{"formula": "tetragonal sodium lithium molybdenum oxide (NaLi2MoO4)", "sg": "No. 112", "xc": "r²SCAN", "magnetic moment per atom [μB/atom]": 0.12}
{"formula": "ScB2", "sg": "Cmcm", "xc": "GGA-PBEsol", "average volume per atom [Å³ per atom]": 11.4, "experiment": "ScB2 (P6/mmm): volume = 10.08 Å³/atom (diffraction)"}
{"formula": "tetragonal intermetallic Hf5Ag3", "sg": "No. 123", "case": "cell parameters taken from Hf5Pd3", "xc": "r²SCAN", "average nearest-neighbour interatomic distance [Å]": 2.894, "mean bond length between the Ag site and its 8 nearest neighbours [Å]": 2.894}
{"formula": "trigonal Cr3W3C2N4", "sg": "No. 156", "xc": "MS-B86bl", "magnetic moment per atom [μB/atom]": 0.62}
{"formula": "hexagonal plutonium iridium boride (PuIr3B2)", "sg": "No. 191", "case": "biaxial ε_∥ = +2.4%, (0001) plane", "xc": "MACE-MPA-0 (machine-learned potential)", "average volume per atom [Å³ per atom]": 14.0}
{"formula": "rhombohedral lead hafnium oxide (Pb2Hf7O16)", "sg": "No. 148", "case": "under +1.8% shear between [1-100] and [0001]", "xc": "HSE", "theoretical minimum direct energy gap [eV]": 4.876, "strain energy E_s [meV/atom]": 1.270, "τ_shear [GPa]": 1.810}
{"formula": "In3GaN4", "sg": "R-3m", "case": "at 2.5 GPa", "xc": "SCAN0", "theoretical energy band gap [eV]": 2.46}
{"formula": "full-Heusler FeCo2Si", "xc": "vdW-DF", "average volume per atom [Å³ per atom]": 11.7}